Calculations on YScMg<sub>14</sub> [Amm2] with r2SCAN yield a volume per atom of 23.3 Å³ per atom.
Calculations on Ca<sub>4</sub>Ga<sub>2</sub>As<sub>2</sub>S<sub>3</sub> [R-3m] with r2SCAN yield a volume per atom of 23.0 Å³ per atom.
With r2SCAN, we obtain for SrZnHf2O6 [P-1] a volume per atom of 13.6 Å³ per atom.
Calculations on NbAlSb [P4/nmm] with r²SCAN+rVV10 yield a volume per atom of 19.5 Å³ per atom.
With r2SCAN, we obtain for ordered K<sub>1.75</sub>Li<sub>0.25</sub>Pb<sub>2</sub>O<sub>3</sub> [P1] a volume per atom of 21.5 Å³ per atom.
With r2SCAN, we obtain for YThBeAl<sub>2</sub>Si<sub>3</sub> [P6<sub>3</sub>mc] a volume per atom of 19.6 Å³ per atom.
Calculations on Cu2WO4 [C2/c] with r2SCAN yield a volume per atom of 12.6 Å³ per atom. When Cu2WO4 (P1) is measured, the volume is 12.58 Å³/atom (diffraction).
Calculations on Sc<sub>12</sub>Ti<sub>12</sub>Ta<sub>8</sub>C<sub>31</sub> [Pm-3m] with r2SCAN yield a volume per atom of 11.3 Å³ per atom.
Calculations on Tl<sub>4</sub>ScIn<sub>3</sub>S<sub>8</sub> [Cc] with r²SCAN+rVV10 yield a volume per atom of 27.5 Å³ per atom.
With r2SCAN, we obtain for L12 ScIr3 [Pm-3m] a volume per atom of 15.0 Å³ per atom.
Calculations on Rb<sub>4</sub>Sr<sub>2</sub>ZrNbO<sub>7</sub>N [Pc] with r²SCAN+rVV10 yield a volume per atom of 17.1 Å³ per atom.
Calculations on HfZrCS [P-3m1] with r2SCAN yield a volume per atom of 15.2 Å³ per atom.
Calculations on PdAl<sub>2</sub> [I4/mmm] with r2SCAN yield a volume per atom of 14.9 Å³ per atom.
Calculations on W<sub>16</sub>Mo<sub>15</sub>Ru [Immm] with LDA yield a volume per atom of 15.2 Å³ per atom.
With r2SCAN, we obtain for NiPd3Hg2Al3 [Amm2] a volume per atom of 15.5 Å³ per atom.
Calculations on Y<sub>5</sub>Ge<sub>4</sub>Se<sub>14</sub> [P-1] with r²SCAN+rVV10 yield a volume per atom of 27.3 Å³ per atom.
Calculations on AgNpO4 [Pbcm] with r2SCAN yield a volume per atom of 13.7 Å³ per atom.
With r2SCAN, we obtain for YOF [P21/c] a volume per atom of 14.2 Å³ per atom. In the lab, YOF (R-3m) shows a volume of 13.10 Å³/atom (diffraction).
Calculations on Ta<sub>3</sub>Mo<sub>18</sub>Tc<sub>4</sub>S<sub>47</sub> [P3] with r²SCAN+rVV10 yield a volume per atom of 18.0 Å³ per atom.
Calculations on Sr7Cu16CdSi8Se32 [C2] with r²SCANh yield a volume per atom of 23.6 Å³ per atom.
With r2SCAN, we obtain for ordered CsMg<sub>4</sub>Sb<sub>0.375</sub>As<sub>2.625</sub> [P4/mmm] a volume per atom of 27.8 Å³ per atom.
With r²SCAN+rVV10, we obtain for Na<sub>2</sub>H<sub>3</sub>IO<sub>6</sub> [R3] a volume per atom of 10.3 Å³ per atom.
With r2SCAN, we obtain for ordered Ge<sub>0.75</sub>Si<sub>0.25</sub> [P3m1] a volume per atom of 22.1 Å³ per atom.
Calculations on Mg<sub>4</sub>Zn<sub>4</sub>Sn<sub>7</sub>As<sub>16</sub> [P-4] with r²SCAN+rVV10 yield a volume per atom of 25.8 Å³ per atom.